DFT results

BiHg2F7 (space group Cc) was studied in r2SCAN meta-GGA, where its net magnetization equals 0.00 μ_B/atom.
tetragonal sodium lanthanum oxide (space group #141) was studied in HSE06 hybrid DFT, where its calculated E_g (direct) equals 4.63 eV.
Within r2SCAN meta-GGA, cubic Rb2CaZnH6 (space group #225) is found to have a formation energy per atom of -0.27 eV atom⁻¹.
monoclinic PbBiF5 (space group #6) was studied in r2SCAN meta-GGA, where its net magnetization equals 0.00 μ_B/atom.
monoclinic Cs3ScBr6 (space group #14) was studied in HSE06 hybrid DFT, where its calculated E_g (direct) equals 4.89 eV.
WC/HfO2 (1.8 nm)/SiO2 (0.7 nm) with 1 Sc in the cap plane and 3 N in the oxygen plane was studied in drift-diffusion with the PBEsol/HSE06 barrier, where its V_T equals 0.358 V.
La3ScSb2 (space group P-4m2) was studied in r2SCAN+rVV10, where its calculated density equals 6.26 g/cm3, its E_compound − E_competing phases equals 79 meV atom⁻¹ and its cohesive energy per atom equals 4.74 eV atom⁻¹.
Within VASP (PBEsol, Makov-Payne), threefold vacancy beside Ti in polar HfO2 at Δμ(O) = −2 eV is found to have a thermal trap depth of the first electron of 1.90 eV, a photoionization energy of the first trapped electron of 2.71 eV, a defect correlation energy U of 0.583 eV and a BE of 0.506 eV.
Within r2SCAN+rVV10, CsC6 (space group R-3m) is found to have a formation energy per atom of -0.09 eV atom⁻¹.
The (110) facet of tetragonal AgPb3Se4 (space group #140) was studied in r2SCAN+rVV10, where its surface energy σ equals 0.42 J m⁻².
tantalum-doped MoS2 with a dopant concentration of 10^20.7 cm⁻³, annealed at 675 °C after growth at 800 °C, an anion share of 1 and a hydrogen partial pressure of 10^−4 bar was studied in VASP (PBEsol with hybrid band edges) (remark: hydrogen from H2 or its compound with the anion, whichever gives it the lower chemical potential), where its log10 hole carrier concentration (cm-3) equals 20.70 and its dopant supersaturation equals 0.484 eV.
Within DFT (PBE), tetragonal Ni3Ga4 (space group #123) is found to have a volume of 13.7 Å3/atom. When Ni3Ga4 (Ia-3d) is measured, the volume is 13.27 Å³/atom (diffraction).
Within r2SCAN+rVV10, orthorhombic Ba2PdF6 (space group #64) is found to have a volume of 16.1 Å3/atom. In the lab, Ba2PdF6 (Cmce) shows a volume of 18.02 Å³/atom (diffraction).
The (010) facet of orthorhombic PbSi2O5 (space group #31) was studied in r2SCAN+rVV10, where its ionisation energy equals 6.32 eV.
tetragonal Th2Ge (space group #140) was studied in DFT (PBE), where its formation energy per atom equals -0.58 eV atom⁻¹.
monoclinic Nb2MoO6(SeO3)(SeO4) (space group #5) was studied in HSE06+D3, where its formation energy per atom equals -1.63 eV atom⁻¹.